DFT results

Task: estimate the r2SCAN result for L12 La3In.
Answer: average DOS within approximately ±0.2 eV of the Fermi level 1.395 states/eV per atom, ⟨v_F⟩ 2.911 10⁵ m/s, G_Hill 18.54 GPa, Hill-averaged Young's modulus 48.18 GPa, elastic stiffness c11 59.01 GPa and elastic stiffness c12 30.50 GPa

Q: What does PET-MAD-S 1.6 (machine-learned potential) give for YGaN2 (P4/mmm)?
A: The V/N is 12.5 A^3/atom.

Task: estimate the MACE-MPA-0+D3(BJ) (machine-learned potential) result for In4GaAl2P7 (R3m) (uniaxial strain ε = -2% along [0001]).
Answer: energy relative to the unstrained structure 3.657 meV atom⁻¹ and σ_uniaxial (tensile > 0) -2.483 GPa

Q: What does PET-OMat-S (machine-learned potential) give for MnCuPtGa (F-43m)?
A: The enthalpy of formation is -0.31 eV atom⁻¹.

Q: What does rev-vdW-DF2 give for boron nitride (BN) (P-6m2) (under biaxial strain of -2.4% in the (0001) plane)?
A: The V/N is 8.4 A^3/atom.
Measurements on unstrained BN (F-43m) find a volume of 5.91 Å³/atom (diffraction).

Task: estimate the PBEsol result for a nanosheet of carbon (C) (+4% in-plane uniaxial strain perpendicular to the shortest lattice vector) (remark: doubtful; without LO-TO splitting).
Answer: maximum zone-center phonon frequency (no LO-TO splitting) 1528 cm-1

Task: estimate the PBE result for NaLi3H4 (Pmmm) (+1.5% biaxial strain in the (100) plane, other dimensions held) (remark: without LO-TO splitting).
Answer: maximum zone-center phonon frequency (no LO-TO splitting) 1080 cm-1

Q: What does LAK give for HfNbO4 (P2_12_12) (in the unit cell of HfTiO4)?
A: The calculated band gap is 0.00 eV.

Task: estimate the SCAN result for AgPbAlAs2 (Pmmm).
Answer: average DOS within approximately ±0.2 eV of the Fermi level 0.347 states/eV per atom

Q: What does r2SCAN give for a nanosheet of ScBiSb2Te6?
A: The calculated smallest direct gap is 1.304 eV.

Q: What does PBEsol give for CuAu-ordered InGaP2 (remark: without LO-TO splitting)?
A: The maximum zone-center phonon frequency (no LO-TO splitting) is 337 cm-1.
In experiments on InGaP2 (alloy, F-43m), the highest zone-centre phonon is 372 cm⁻¹ (infrared transmission).

Q: What does PBE give for orthorhombic perovskite cesium lead chloride?
A: The calculated smallest direct gap is 3.516 eV.

Q: What does PBE give for carbon dioxide (CO2) (P6_222)?
A: The calculated smallest direct gap is 6.410 eV.

Task: estimate the PBE result for WMoO6 (P4mm) (-0.5% biaxial strain in the (001) plane) (remark: without LO-TO splitting).
Answer: maximum zone-center phonon frequency (no LO-TO splitting) 1001 cm-1

Task: estimate the PET-MAD-S 1.6 (machine-learned potential) result for Ge4ScBi3Te10 (Pm) (remark: without LO-TO splitting).
Answer: maximum zone-center phonon frequency (no LO-TO splitting) 207 cm-1

Q: What does PBE+D3(BJ) give for In3P2As (P3m1)?
A: The V/N is 26.4 A^3/atom.

Task: estimate the SevenNet-l3i5 (machine-learned potential) result for YSc6InN8 (Pm).
Answer: V/N 12.2 A^3/atom

Task: estimate the LDA result for VFeSb (F-43m) (remark: without LO-TO splitting).
Answer: maximum zone-center phonon frequency (no LO-TO splitting) 295 cm-1

Q: What does GFN1-xTB (tight binding) give for WS2 (P63/mmc) (+1.2% biaxial strain in the (0001) plane)?
A: The V/N is 17.4 A^3/atom.
When unstrained WS2 (P63/mmc) is measured, the volume is 17.68 Å³/atom (diffraction).

Task: estimate the PBEsol result for Ba3SrTe4 (Pm-3m) (uniaxial strain ε = -2% along [110]).
Answer: harmonic average of the effective mass of holes over crystal directions 0.349 m₀, energy relative to the unstrained structure 1.887 meV atom⁻¹ and σ_uniaxial (tensile > 0) -0.742 GPa

Task: estimate the PBE result for CoNiGe2 (Pmc2_1) (under biaxial strain of -1% in the (100) plane).
Answer: maximum distance from Ni to its first-shell neighbors 2.892 Å and out-of-plane strain ε_⊥ for the (100) orientation 1.417 %

Task: estimate the HSE06@PBE result for Ga3AlN4 (P-43m) (-1% uniaxial strain along [111]).
Answer: calculated band gap 3.41 eV
In experiments on Al0.25Ga0.75N (alloy, amorphous), the optical gap is 4.1 eV (film, from transmission cutoff near 300 nm, UV-visible transmission).

Task: estimate the MACE-MPA-0 (machine-learned potential) result for LuIn2GaO6 (R3).
Answer: lowest optical phonon frequency at Γ (imaginary shown as negative) 114.7 cm-1

Q: What does PBEsol give for InGa2N3 (Cm) (uniaxial strain ε = -2% along [010])?
A: The unit cell dimension a is 14.50 Å, the b is 3.216 Å, the cell parameter along the c axis is 6.605 Å, the calculated density is 6.558 g/cc, the mean nearest-neighbor separation is 1.973 Å and the shortest bond length from In to its first coordination sphere is 2.113 Å.

Task: estimate the PBEsol result for Ga2AlSb3 (Cm) (Cm order).
Answer: energy difference ΔE with respect to the Cc ordered configuration -0.133 meV atom⁻¹

Task: estimate the r2SCAN result for Ba3HfTi2O9 (Pmm2) (remark: doubtful).
Answer: harmonic average of the effective mass of holes over crystal directions 1.334 m₀

Task: estimate the PBEsol result for Mg4VN4 (P-43m) (under biaxial strain of +1.2% in the (001) plane).
Answer: V/N 12.3 A^3/atom

Task: estimate the PBE+D4 result for rubidium tellurite (Rb2TeO3) (C2/m) (under biaxial strain of -2% in the (010) plane).
Answer: calculated smallest direct gap 3.627 eV

Task: estimate the r2SCAN result for Ta4Mo2RuCo (R-3m) (under biaxial strain of +2% in the (0001) plane).
Answer: average DOS within approximately ±0.2 eV of the Fermi level 0.342 states/eV per atom, spin polarisation near the Fermi level 41.73 % and largest atomic spin magnetic moment 1.504 Bohr magnetons

Q: What does PBEsol give for 2H-SiC (P63mc) (+2% biaxial strain in the (0001) plane) (remark: without LO-TO splitting)?
A: The maximum zone-center phonon frequency (no LO-TO splitting) is 810 cm-1.
Experiment gives unstrained SiC (3-layer polytype, F-43m) a highest zone-centre phonon of 795 cm⁻¹ (Raman).

Q: What does REBO (force field) give for a nanosheet of molybdenum disulfide (MoS2) (uniaxial Δa/a_0 = -1.5%, with a the shortest lattice vector)?
A: The energy relative to the unstrained structure is 2.907 meV atom⁻¹ and the uniaxial stress (tension positive) is -2.151 N/m.

Task: estimate the PET-OMat-S (machine-learned potential) result for Pd2Au3Ag2Si3 (P2/m) (remark: without LO-TO splitting).
Answer: maximum zone-center phonon frequency (no LO-TO splitting) 377 cm-1